With MACE-MPA-0 (machine-learned potential), we obtain for VNbCN (R3m) a volume per atom of 10.1 Å³ per atom. With DFT-PBEsol, we obtain for NiFeTiO5 (Amm2) a ρ of 4.908 g cm⁻³, an average nearest-neighbour interatomic distance of 1.866 Å, an a-axis lattice constant of 9.472 Å, a cell length b of 3.673 Å, a cell length c of 9.428 Å and a Ni-site bond length averaged over the 6 nearest neighbours of 1.954 Å. With DFT-PBEsol, we obtain for indium digermanate (In2Ge2O7) (Fd-3m) (at 4.5 GPa) an a-axis lattice constant of 9.700 Å, a ρ of 7.086 g cm⁻³, an average nearest-neighbour interatomic distance of 1.941 Å, a shortest In nearest-neighbour distance of 2.100 Å, a longest In bond length in the first coordination shell of 2.100 Å and a volumetric strain of -1.997 %. Calculations on Nb3Mo3Al2 (R32) (-2% biaxial strain in the (0001) plane) with DFT-PBEsol yield a volume per atom of 15.6 Å³ per atom. With vdW-DF-C09, we obtain for Ti2TaMo3 (Cmmm) ((001) biaxial strain, ε = +1%) an electronic DOS in a window of about ±0.2 eV centered on the Fermi energy of 1.036 states/eV per atom. Calculations on BiSbPI (P3m1) with DFT (LDA) (remark: doubtful: it includes the strain energy of another functional's geometry) yield an enthalpy of formation of -0.20 eV per atom. With MS2, we obtain for an isolated sheet of molybdenum(IV) telluride (MoTe2) (biaxial in-plane strain ε = +1%) a theoretical band-gap energy of 1.15 eV. With DFT-PBE, we obtain for rock-salt tin antimonide (+1% uniaxial deformation along [111]) a volume per atom of 29.6 Å³ per atom. In the lab, unstrained SnSb (Fm-3m) shows a volume of 28.79 Å³/atom (diffraction). Calculations on niobium monoarsenide (NbAs) (I41md) (+2.4% biaxial strain parallel to (001), zero out-of-plane strain) with DFT-PBE yield a theoretical band-gap energy of 0.00 eV. Measurements on unstrained NbAs (I41md) find a band gap of 0 eV (a metal, no gap). Calculations on ZrVSi2 (P21/m) with RPBE yield an electronic DOS in a window of about ±0.2 eV centered on the Fermi energy of 0.616 states/eV per atom. With DFT-PBEsol, we obtain for CaSnPbCl6 (P312) ((0001) biaxial strain, ε = -2.4%) (remark: doubtful) a conduction-band effective mass of 0.61 m_0. With DFT (LDA), we obtain for calcium difluoride (CaF2) (P42/mnm) ((001) biaxial strain, ε = +3.6%) a volume per atom of 15.6 Å³ per atom. In the lab, unstrained CaF2 (Fm-3m) shows a volume of 13.59 Å³/atom (diffraction). With r²SCAN+rVV10, we obtain for W3SnS4Se4 (Pmm2) an electronic DOS in a window of about ±0.4 eV centered on the Fermi energy of 0.213 states/eV per atom. With DFT-PBEsol, we obtain for Sc4YN5 (I4/mmm) (-0.5% uniaxial deformation along [001]) an a-axis lattice constant of 3.235 Å, a cell length c of 22.62 Å, a ρ of 4.751 g cm⁻³, an average nearest-neighbour interatomic distance of 2.206 Å, a shortest N nearest-neighbour distance of 2.184 Å and a longest N bond length in the first coordination shell of 2.371 Å. With PBE+U, we obtain for Co2TaNbO8 (C2/m) an enthalpy of formation of -2.31 eV per atom. With DFT-PBEsol, we obtain for tin(IV) oxide (SnO2) (C2/c) an enthalpy of formation of -1.43 eV per atom. When SnO2 (P42/mnm) is measured, the formation enthalpy is -577.6 kJ/mol (298 K).